Simulation summary

| Formula | Space group | System | Functional | Remark | Result | measured |
|---|---|---|---|---|---|---|
| Rb2NbVS4 | P-6m2 | - | r²SCAN | - | ΔEf -1.24 eV/atom | - |
| SbGa₂NAs₂ | Imm2, No. 44 | - | r²SCAN | - | DOS within ~0.2 eV of EF 0.288 states/eV per atom | - |
| FeSn₂TaO₈ | Immm, No. 71 | - | r2SCAN-L | not the ground state | net magnetic moment μ 0.42 Bohr magnetons per atom | - |
| TiTaMoCo | Imm2, No. 44 | - | vdW-DF-cx | - | net magnetic moment μ 0.23 Bohr magnetons per atom | - |
| Sr2CrNbO6 | Fm-3m | spins alternating (001) planes | HSE06 | doubtful: it includes the strain energy of another functional's geometry | energy relative to the FM-initialized state -24.34 meV per Cr atom | - |
| C₈H₉N₃O₂Se₂ | P1̄, No. 2 | - | r2SCAN+D3(BJ) | - | bulk modulus B0 14 GPa | - |
| HfTa₂W₈ | C2/m, No. 12 | +1.5% uniaxial strain along [001] | HSEsol | - | DOS within ~0.4 eV of EF 0.405 states/eV per atom; strain-induced change in total energy 3.421 meV per atom; uniaxial stress (+ tensile, − compressive) 4.543 GPa | - |
| AgTlSiSe₄ | I4̄, No. 82 | - | r2SCAN-L | - | effective mass of electrons 0.16 m_0 | - |
| ordered Cs₀.₅Rb₀.₅CdBi | P4mm, No. 99 | - | PBEsol | - | ΔEf -0.33 eV/atom | - |
| C₁₈H₁₀Cl₂O₂S₂ | P1̄, No. 2 | at 8 GPa | r2SCAN+D3(BJ) | - | length of lattice vector a 3.376 Å; b-axis lattice constant 8.189 Å; unit cell dimension c 10.68 Å; crystal density 2.224 g/cc; mean distance to the closest neighbouring atom 1.259 Å; minimum distance from O to its nearest neighbors 1.225 Å | C18H10Cl2O2S2 (P-1): a = 3.861, b = 8.825, c = 11.232 Å (single crystal, 130 K, single-crystal X-ray diffraction, on the paper's own axes) |
| Co₂NiIrAl₄ | Pmm2, No. 25 | - | r²SCAN | doubtful | bulk modulus B0 191 GPa | - |
| BaMg6Cu2Au2 | Amm2 | on the lattice of BaMg6Ag2Au2 | r²SCAN | - | DOS within ~0.4 eV of EF 0.511 states/eV per atom | - |
| Ti₄B₂SnPb | P2/m, No. 10 | on the lattice of Ti4C2SnPb | r²SCAN | - | DOS within ~0.2 eV of EF 0.317 states/eV per atom | - |
| MnFe₇ | I4/mmm, No. 139 | - | BEEF-vdW | - | DOS within ~0.2 eV of EF 0.845 states/eV per atom; spin polarization near the Fermi level 38.01 %; maximum local spin moment 2.319 Bohr magnetons | - |
| Ge₂H₁₂Ga₂N₂ | P2₁/c, No. 14 | - | LDA | doubtful: it includes the strain energy of another functional's geometry | ΔEf -0.24 eV/atom | - |
| CdZn₂Se₃ | P3m1, No. 156 | on the lattice of CdZn2S3 | HSE06 | - | calculated band gap 2.05 eV | - |
| ScNbO₄ | Cmmm, No. 65 | -0.8% uniaxial strain along [100] | PBEsol | - | length of lattice vector a 6.594 Å; b-axis lattice constant 6.831 Å; unit cell dimension c 3.119 Å; crystal density 4.772 g/cc; mean distance to the closest neighbouring atom 1.986 Å; minimum distance from O to its nearest neighbors 1.940 Å | - |
| Zr₂PtNiSi₄ | Pm, No. 6 | - | TPSS | doubtful: it includes the strain energy of another functional's geometry | ΔEf -0.52 eV/atom | - |
| Sn2WMoSe8 | P3m1 | - | r2SCAN+rVV10 | - | calculated band gap 0.00 eV | - |
| ordered CaAl₁.₅Ga₂.₅ | Amm2, No. 38 | - | PET-OMAD-S (machine-learned potential) | without LO-TO splitting | maximum zone-center phonon frequency (no LO-TO splitting) 381 cm⁻¹ | - |
| layered LiCrO₂ | - | +1.6% uniaxial strain along [0001], other dimensions held | rigid-ion Morse (force field) | not the ground state | lowest zone-center optical phonon frequency (negative if imaginary) 232.3 cm⁻¹ | - |
| YBO2Se | Cmc21 | +2.4% uniaxial strain along [010], other dimensions held | B1WC | - | calculated band gap 3.45 eV | unstrained YBO2Se (Cmc21): band gap = 3.45 eV (optical) |
| Fe2NiAlC | P4/mmm | - | PET-OMat-S (machine-learned potential) | - | cell volume per atom 10.6 Å³ per atom | - |
| Rb₂GeBr₃Cl₂I | P1, No. 1 | - | LDA | - | effective mass of electrons 0.93 m_0 | - |
| Pd₃TaTeSe₇ | Pm, No. 6 | - | TASK | - | DOS within ~0.4 eV of EF 0.378 states/eV per atom | - |
| ordered Mg₀.₅Cd₀.₅Te | P4/mmm, No. 123 | - | v2-sregTM | - | DOS within ~0.2 eV of EF 0.290 states/eV per atom; average vF 3.613 10⁵ m/s | - |
| NaAg₂AlF₆ | Fm3̄m, No. 225 | - | PBEsol | - | ΔEf -2.28 eV/atom | - |
| C4H12Br4FeP | F-43m | at 1 GPa | rVV10 | - | net magnetic moment μ 0.23 Bohr magnetons per atom | - |
| PtRh₅Al₆ | Cmmm, No. 65 | - | PBEsol | - | ΔEf -1.06 eV/atom | - |
| Ca₅Au₄Mg | P4/mmm, No. 123 | +1.2% uniaxial strain along [001] | r²SCAN | - | average Poisson strain -0.384 % | - |
| CaGdPTe | R3m, No. 160 | - | PBEsol | without LO-TO splitting | maximum zone-center phonon frequency (no LO-TO splitting) 246 cm⁻¹ | - |
| MnCo2Tl3 | P4/mmm | - | r²SCAN | - | cell volume per atom 18.2 Å³ per atom | - |